Simulation summary

PBEsol gives a neutral missing Al atom ($\mathrm{V_{Al}}$) in full-Heusler AlAu$_{2}$Sc (32-site supercell) a DOS near E$_{F}$ (about ±0.4 eV) of 0.444 states/eV per atom.

BEEF-vdW gives a neutral Sn interstitial in Ca2SnSe4 [Cmmm] (28-atom cell, from the pure elements) (remark: doubtful: it includes the strain energy of another functional's geometry) a ΔE$_{f}$ of -0.62 eV.

TASK gives neutral antisite Se on the S sublattice ($\mathrm{Se_{S}}$) in Sn$_{2}$PbS$_{2}$Se [P2$_{1}$] (24-site supercell) a computed largest gap near E$_{F}$ of 0.553 eV and a computed E$_{gap}$ (HOMO-LUMO) of 0.553 eV.

PBEsol gives an Er dopant on a vanadium site ($\mathrm{Er_{V}}$) in zircon lutetium orthovanadate (1-in-6 replacement) an a of 7.002 Å, a c lattice constant of 6.271 Å, an average distance from the dopant site to its 4 nearest neighbors of 2.013 Å and a relative change in volume per atom of 1.387 %.

PBEsol gives a neutral missing Mn atom ($\mathrm{V_{Mn}}$) in Cu$_{2}$Au$_{5}$Mn [Pbam] (32-site supercell) a DOS near E$_{F}$ (about ±0.4 eV) of 0.349 states/eV per atom, a spin polarization near the Fermi level of -17.69 %, a net μ$_{spin}$ per cell of 12.55 μ_B and a largest local spin magnetic moment μ$_{spin}$ of 3.947 μ_B.

PBEsol gives neutral antisite Si on the Cu sublattice ($\mathrm{Si_{Cu}}$) in Cu$_{2}$TiZrSi$_{4}$ [P4mm] (32-site supercell) a DOS near E$_{F}$ (about ±0.4 eV) of 0.265 states/eV per atom.

mTASK predicts that a (101)-oriented surface of SnCoTi$_{4}$ [P4/mcc] (t$_{film}$ = 8.0 Å) has a WF of 3.33 eV.

LDA predicts that IrNb$_{2}$Ta [P4$_{2}$/mmc] has a DOS near E$_{F}$ (about ±0.4 eV) of 0.719 states/eV per atom.

PET-OMAD-S (machine-learned potential) gives SnW$_{6}$V$_{2}$ [Immm] an enthalpy of formation of 0.10 eV atom⁻¹.

sX-LDA predicts that a (001)-oriented film of Sn$_{2}$In (around 7 angstroms thick, outermost tin swapped out for lead) (remark: doubtful) has a DOS near E$_{F}$ (about ±0.2 eV) of 0.593 states/eV per atom.

SOGGA predicts that a (100)-oriented surface of AlCoGe [P4/nmm] (t$_{film}$ = 11.7 Å) has a computed electronic band gap of 0.00 eV.

MN12-SX predicts that Ca3V2O8 [R-3m] has an energy at which optical absorption first reaches 10 per micrometre of 5.727 eV, an optical reflectivity at a wavelength of 589 nm of 10.89 %, a n(589 nm) of 1.985, an extinction coefficient k at 589 nm of 0.000, a n(193 nm) of 2.076 and an extinction coefficient k at 193 nm of 1.147. Experimentally, Ca3V2O8 (R3c) has a refractive index of 1.89 (single crystal, about 2% Nd).

PBEsol gives a (110)-oriented surface of rock-salt neptunium monotelluride (t$_{film}$ = 8.6 Å) a surface energy per unit area of 1.02 J/m^2.

LDA gives BeCdSn2P4 [I-4] a hole eff. mass (directional harmonic avg.) of 0.160 mₑ.

PBEsol gives the (100) surface of HfMoN2 [Pnma] (8.1 Å film) (remark: doubtful: the cell's symmetry or starting geometry may have kept it from a lower structure) a surface energy per unit area of 3.31 J/m^2.

PBEsol predicts that a C dopant on an O site ($\mathrm{C_{O}}$) (site 1 of 5) in CaGe$_{2}$O$_{5}$ [P-1] (1-in-20 replacement) has a net μ$_{spin}$ per cell of 2 μ_B and a largest local spin magnetic moment μ$_{spin}$ of 1.070 μ_B.

r2SCAN+D3(BJ)-ATM+SOC gives a Zn dopant on a Ga site ($\mathrm{Zn_{Ga}}$) (site 2 of 2) in Al$_{5}$Ga$_{3}$P$_{8}$ [Amm2] (1-in-6 replacement) a computed largest gap near E$_{F}$ of 1.705 eV and a computed E$_{gap}$ (HOMO-LUMO) of 0.000 eV.

r2SCAN predicts that neutral antisite Ca on the Ga sublattice ($\mathrm{Ca_{Ga}}$) in GaCu$_{3}$Ca$_{2}$ [P6$_{3}$/mmc] (36-site supercell) has an avg. 1NN radial relaxation around the defect (+ outward, − inward) of 0.160 Å and a largest displacement magnitude among host-lattice atoms of 0.161 Å.

PBEsol gives a (10-10)-oriented surface of GaZn$_{2}$Y [P6$_{3}$/mmc] (t$_{film}$ = 3.7 Å) a surface energy per unit area of 1.53 J/m^2.

PBEsol gives IrMgRbCl$_{6}$ [P312] a computed electronic band gap of 2.22 eV.

HSE06 predicts that a (10-10)-oriented surface of ZnMo$_{2}$ [P-3m1] (t$_{film}$ = 11.5 Å) (remark: doubtful: it includes the strain energy of another functional's geometry) has a surface energy per unit area of 3.36 J/m^2.

PBEsol gives neutral antisite Bi on the Pt sublattice ($\mathrm{Bi_{Pt}}$) (11-fold site) in Pt$_{5}$SiBi [P4/mmm] (28-site supercell) a DOS near E$_{F}$ (about ±0.4 eV) of 0.451 states/eV per atom.

SevenNet-l3i5 (machine-learned potential) gives YTaO4 [Pmn21] a mean atomic volume of 13.3 Å3/atom. Measurements on YTaO4 (P2/c) find a volume of 12.21 Å³/atom (diffraction).

HSE03 gives the (001) surface of AuAl8 [I4/mmm] (4.0 Å film) a DOS near E$_{F}$ (about ±0.2 eV) of 0.406 states/eV per atom.

r2SCAN predicts that In$_{3}$AlRh$_{2}$Ir$_{2}$Fe$_{4}$Hf$_{4}$ [Fmm2] has a DOS near E$_{F}$ (about ±0.4 eV) of 0.280 states/eV per atom and a ΔH$_{mix}$ relative to Hf$_{2}$Fe$_{2}$IrRhAl$_{2}$ (P-4m2) and Hf$_{2}$Fe$_{2}$IrRhIn$_{2}$ (P-4m2) of 2.492 meV atom⁻¹.

r2SCAN+rVV10 gives a (110)-oriented film of InP (indium phosphide) (around 10 angstroms thick, outermost phosphorus swapped out for antimony) a VBM depth below vacuum of 4.48 eV.

HSE06 gives Zr$_{2}$HfSc [Pnma] (remark: doubtful: it includes the strain energy of another functional's geometry) an enthalpy of formation of -0.03 eV atom⁻¹.

HSE06 predicts that ZrBe$_{2}$ [P6/mmm] (remark: doubtful: it includes the strain energy of another functional's geometry) has an enthalpy of formation of -0.20 eV atom⁻¹.

r2SCAN predicts that a Cl dopant on a S site ($\mathrm{Cl_{S}}$) in Zn$_{4}$SSe$_{3}$ [P-43m] (1-in-4 replacement) has an a of 5.645 Å, an average distance from the dopant site to its 4 nearest neighbors of 2.613 Å and a relative change in volume per atom of 2.666 %.

HSE06 gives an In dopant on a Zn site ($\mathrm{In_{Zn}}$) in Zn$_{2}$Ba$_{3}$P$_{4}$ [C2/m] (1-in-8 replacement) (remark: doubtful: it includes the strain energy of another functional's geometry) an energy of substitution of 0.61 eV.

r2SCAN+SOC gives neutral C at an interstitial site ($\mathrm{C_{i}}$) in Ga$_{9}$Zr$_{2}$Y [P4/mmm] (24-atom cell, μ$_{i}$ = μ$_{i}$(pure element)) (remark: doubtful: it includes the strain energy of another functional's geometry) a ΔE$_{f}$ of 1.88 eV.

r2SCAN predicts that Nb substituting for W (next to 6 S) in WSSe [P-6m2] (1 in 8) has a computed largest gap near E$_{F}$ of 0.854 eV and a computed E$_{gap}$ (HOMO-LUMO) of 0.000 eV. In experiments on WSSe (P3m1), the optical gap is 1.84 eV (film, 1 layer, photoluminescence band centre).